Calculated properties

We ran GGA-PBEsol on a (010) slab of MgAl5 (about 7 Å thick ({110} on the underlying cubic axes), with Si for the outermost Al) and found that its electron work function is 3.92 eV.
When the (1 0 0) face of tetragonal NbAs in No. 109 (8.6 Å film) is calculated with DFT-LDA, the electron work function is 4.82 eV.
We ran PBE+D3(BJ) on a freestanding sheet of hexagonal TaSe2 in No. 194 (3 layers) and found that its electron work function is 5.40 eV. When TaSe2 (P63/mmc) is measured, the work function is 5.5 eV (film, 4 layers, in-situ ultraviolet photoemission).
We ran GGA-PBE on a (10-10) slab of Nb2C (about 8 Å thick) and found that its electron work function is 3.30 eV.
We ran GGA-PBEsol on the (100) surface of Sr2Pt2Cd in Immm (4.5 Å film) and found that its electron work function is 3.06 eV.
We ran rev-vdW-DF2 on a sheet of Hf3SSe2Te3 in Cm (2 layers) (remark: doubtful) and found that its electron work function is 4.91 eV.
When the (1 1 0) face of tetragonal NbP in No. 109 (5.9 Å film) is calculated with GGA-PBEsol, the electron work function is 3.87 eV.
We ran LDA+SOC on a freestanding sheet of 1T-PtSe2 (3 layers) and found that its electron work function is 4.97 eV.
We ran GGA-PBE on the (0 0 1) face of cubic Zn in No. 225 (3.8 Å film) and found that its electron work function is 4.11 eV. In the lab, Zn (P63/mmc) shows a work function of 4.27 eV (photoelectric threshold).
We ran GGA-PBE on the (1 0 0) face of tetragonal WGe2 in No. 139 (14.9 Å film) and found that its electron work function is 4.73 eV.
When a (100) slab of TiNiSi2 (about 8 Å thick (on the ordered crystal's own axes), with Hf for the outermost Ti) is calculated with GGA-PBEsol, the electron work function is 4.11 eV.
We ran LAK on the (0 0 1) face of B20 RuSi (4.7 Å film) and found that its electron work function is 4.44 eV.
When the (0 1 0) face of orthorhombic PdNiSi2 in No. 26 (17.5 Å film) is calculated with GGA-PBEsol, the electron work function is 4.38 eV.
When a freestanding sheet of 2H-TaS2 in No. 194 (2 layers) is calculated with PBE+D3(BJ), the electron work function is 5.93 eV. As measured, TaS2 (P63/mmc) has a work function of 5.6 eV.
We ran DFT-LDA on a sheet of 3R-NbS2 in R3m (3 layers) and found that its electron work function is 6.40 eV.
We ran SCAN on the (1 0 0) face of marcasite-type FeSe2 in No. 58 (11.8 Å film) and found that its electron work function is 4.58 eV.